Simulation summary

[HSE06 hybrid DFT] HfRhPdCu (space group Pmmm) (remark: doubtful: it includes the strain energy of another functional's geometry): E_f = -0.82 eV/atom
[SG4] rhombohedral cadmium(II) sulfide (space group R3m, no. 160): V/N = 24.8 Å3/atom; vs observed: CdS (F-43m): volume = 24.81 Å³/atom (diffraction)
[r2SCAN meta-GGA] cubic niobium monoxide (space group Pm-3m, no. 221), -1% uniaxial strain parallel to [111]: phonon resistivity ρph perpendicular to c at room temperature = 18.31 μΩ·cm, phonon-induced electrical resistivity in the c direction at room temperature = 17.86 μΩ·cm, electron-phonon coupling constant λ = 0.518, 300 K electron mean free path = 8.272 nm; vs observed: unstrained NbO (Pm-3m): resistivity = 20 μΩ cm (300 K, approximate, NbOx with x 0.98 to 1.02), resistivity = 21 μΩ cm (295 K)
[MS2] rhombohedral CuGePTe (space group R3m, no. 160): DOS within ~0.2 eV of EF = 0.301 states/eV per atom, avg. Fermi velocity vF = 4.265 10⁵ m/s
[SevenNet-0 (machine-learned potential)] monoclinic NbPt3Ru6Ta2 (space group C2/m, no. 12), pressure: 8 GPa (remark: without LO-TO splitting): maximum zone-center phonon frequency (no LO-TO splitting) = 205 cm-1
[MACE-MPA-0 (machine-learned potential)] monoclinic O6SbSr2Y (space group C2/m, no. 12): compression modulus = 129 GPa
[PET-MAD-S 1.6 (machine-learned potential)] kesterite CZGS (space group I-4, no. 82): E_f = -0.59 eV/atom
[DFT (PBEsol)] tetragonal C5NbSi4 (space group I-4m2, no. 119): V/N = 11.1 Å3/atom
[TASK] triclinic AsCd2Sb3SiSn (space group P1, no. 1): hole conductivity effective mass (directional harmonic mean) = 0.103 m_e
[r2SCAN meta-GGA] cubic dicobalt silicide (space group Fm-3m, no. 225), in the unit cell of Ir2Si: lowest zone-center optical phonon frequency (negative if imaginary) = 123.9 cm-1
[HISS] HfCuIn (space group P63/mmc): DOS within ~0.2 eV of EF = 0.525 states/eV per atom
[HSE06 hybrid DFT] orthorhombic F3KLi2 (space group Immm, no. 71): calculated band gap = 9.51 eV
[PBE0] Li2BaCaSb2 (space group P-3m1): V/N = 27.8 Å3/atom
[PET-OMat-S (machine-learned potential)] monoclinic Ag4As2BaP2Sr3 (space group Cm, no. 8): E_f = -0.76 eV/atom
[r2SCAN meta-GGA] SrMg2Pt (space group R3m): bulk resistivity at room temperature = 19.1 μΩ·cm
[PBEsol+DMFT] orthorhombic C2Nb2Zr (space group Immm, no. 71): largest local d moment surviving at long times in the paramagnet = 0.000 μ_B, highest instantaneous on-site magnetic moment of the d electrons = 1.675 μ_B, m*/m_band = 1.060
[PET-MAD-S 1.6 (machine-learned potential)] Cu2ZnSnSe3Te (space group Cm), +2.4% biaxial strain in the (001) plane: lowest zone-center optical phonon frequency (negative if imaginary) = 60.61 cm-1
[HSE06 hybrid DFT] LaAu2Zn2 (space group I4/mmm), +0.5% uniaxial strain along [001]: DOS within ~0.2 eV of EF = 0.487 states/eV per atom
[DFT (PBEsol)] hexagonal IrRu3 (space group P6_3/mmc, no. 194): DOS within ~0.4 eV of EF = 0.824 states/eV per atom, GH = 215.2 GPa, modulus of elasticity (Hill average) = 539.1 GPa, C11 = 659.7 GPa, C12 = 211.9 GPa, C13 = 196.9 GPa
[MACE-MPA-0+D3(BJ) (machine-learned potential)] cubic O8Pb6Si (space group F-43m, no. 216): V/N = 20.1 Å3/atom
[HSE06 hybrid DFT] orthorhombic AsKNa2 (space group Pmmn, no. 59): calculated band gap = 0.60 eV
[r2SCAN meta-GGA] orthorhombic AgK3O2Rb2Te (space group Pmm2, no. 25), +1% isotropic strain within the (100) plane: static εr = 7.2
[DFT (PBEsol)] orthorhombic Ca2Zn3 (space group Immm, no. 71): lowest zone-center optical phonon frequency (negative if imaginary) = 79.47 cm-1, electron-phonon coupling constant λ = 0.373, 300 K electron mean free path = 7.405 nm
[DFT (PBEsol)] Sr6AgN (space group C2/m): E_f = -0.24 eV/atom
[r2SCAN meta-GGA] cubic Ag3NaS4Zr (space group P-43m, no. 215): lowest zone-center optical phonon frequency (negative if imaginary) = 37.48 cm-1, relative permittivity εr (electronic contribution, averaged over directions) = 4.761, static refractive index n(0) averaged over directions = 2.182, Δn (ne − no) = 0.000
[RS-DDH+SOC] triclinic BiInO8Ta2 (space group P-1, no. 2): calculated band gap = 4.65 eV
[r2SCAN meta-GGA] rhombohedral Al2MgO6Sn (space group R3, no. 146), +0.5% isotropic strain within the (0001) plane: length of lattice vector a = 5.036 Å, unit cell dimension c = 13.36 Å, mass density = 4.975 g cm⁻³, ⟨dNN⟩ = 1.907 Å, shortest Mg nearest-neighbour distance = 2.042 Å, longest Mg bond length in the first coordination shell = 2.148 Å
[HSE06 hybrid DFT] tetragonal AuBaMg (space group P4/nmm, no. 129): DOS within ~0.2 eV of EF = 0.620 states/eV per atom, GH = 10.18 GPa, modulus of elasticity (Hill average) = 25.14 GPa, C11 = 48.35 GPa, C12 = 15.46 GPa, C13 = 11.55 GPa
[DFT (PBEsol)] orthorhombic Ag2CdHfS2Te2 (space group Fmm2, no. 42) (remark: without LO-TO splitting): maximum zone-center phonon frequency (no LO-TO splitting) = 339 cm-1
[DFT (PBEsol)] rhombohedral HgMgTe5Zn3 (space group R3m, no. 160): compression modulus = 45 GPa
[SevenNet-0 (machine-learned potential)] trigonal Al2As2InSb (space group P3m1, no. 156): compression modulus = 53 GPa
[HSEsol] tetragonal CHf2N3Nb2 (space group P4mm, no. 99): DOS within ~0.2 eV of EF = 0.268 states/eV per atom